{"compound": "MoZrN2", "space_group": "P-6m2", "system": "pressurized to 10 GPa", "method": "PET-OMat-S (machine-learned potential)", "volume per atom [Å³/atom]": 10.6}
{"compound": "4H-Si", "experimental value": "Si (Fd-3m): volume 20.02 Å³/atom (diffraction)", "method": "GGA-PBEsol", "volume per atom [Å³/atom]": 20.0}
{"compound": "TiAl2BaO6", "space_group": "R32", "method": "MACE-MPA-0 (machine-learned potential)", "volume per atom [Å³/atom]": 11.2}
{"compound": "demicheleite-(Cl) (BiSCl)", "experimental value": "volume 25.33 Å³/atom (diffraction)", "method": "PBE+D3", "volume per atom [Å³/atom]": 26.5}
{"compound": "SiCO4", "space_group": "C2", "method": "GGA-PBE", "volume per atom [Å³/atom]": 13.2}
{"compound": "L12 Au3Cu", "experimental value": "volume 15.76 Å³/atom (diffraction)", "method": "GGA-PBEsol", "volume per atom [Å³/atom]": 15.7}
{"compound": "Zn4S2SeTe", "space_group": "P3m1", "method": "r²SCAN", "volume per atom [Å³/atom]": 22.5}
{"compound": "CrZrN2", "space_group": "R-3m", "method": "GGA-PBEsol", "volume per atom [Å³/atom]": 10.0}
{"compound": "Si3Sn", "space_group": "Fm-3m", "method": "PET-MAD-S 1.6 (machine-learned potential)", "volume per atom [Å³/atom]": 17.7}
{"compound": "GaAlN2", "space_group": "P3m1", "method": "PET-MAD-S 1.6 (machine-learned potential)", "volume per atom [Å³/atom]": 10.9}
{"compound": "Nb2Ta2CN3", "space_group": "I4/mmm", "system": "pressurized to 10 GPa", "method": "GGA-PBEsol", "volume per atom [Å³/atom]": 10.3}
{"compound": "TiSnPb2O6", "space_group": "Pmm2", "method": "r²SCAN", "volume per atom [Å³/atom]": 13.2}